Simulation summary

| compound | symmetry | case | theory | calculated E_g [eV] | expt. |
|---|---|---|---|---|---|
| tetragonal VNb | P4/nmm, no. 129 | - | HSE06 | 0.00 | - |
| monoclinic ordered In0.25Ga0.75P | Pm, no. 6 | at 6 GPa | MVS | 1.90 | - |
| orthorhombic Ti2WMoS2Se6 | Pmm2, no. 25 | +2% biaxial strain in (010), no Poisson relaxation | r2SCAN+D3(BJ) | 0.00 | - |
| hexagonal CuSnO2 | P6_3/mmc, no. 194 | - | PBEsol+DMFT | 0.21 | - |
| monoclinic RbKN2F | C2/m, no. 12 | - | HSE06 | 0.00 | - |
| YFeSi | P4/nmm | - | r2SCAN+SOC | 0.00 | - |
| orthorhombic Cu3Ag | Cmmm, no. 65 | - | HSE06 | 0.00 | - |
| rhombohedral Zr2GaN | R-3m, no. 166 | - | r2SCAN+rVV10 | 0.00 | - |
| orthorhombic CsRbNa2Ti2O6 | Amm2, no. 38 | - | r2SCAN | 3.98 | - |
| tetragonal MgAg2SnS4 | I-4, no. 82 | - | DD-r2SCANH | 2.41 | - |
| Cs2PbF6 | P-3m1 | - | TPSS | 4.31 | - |
| monoclinic niobium diarsenide (NbAs2) | C2/m, no. 12 | +1.5% equibiaxial strain in (100) | HISS+SOC | 0.00 | unstrained NbAs2 (C2/m): band gap 0 eV (a metal, no gap) |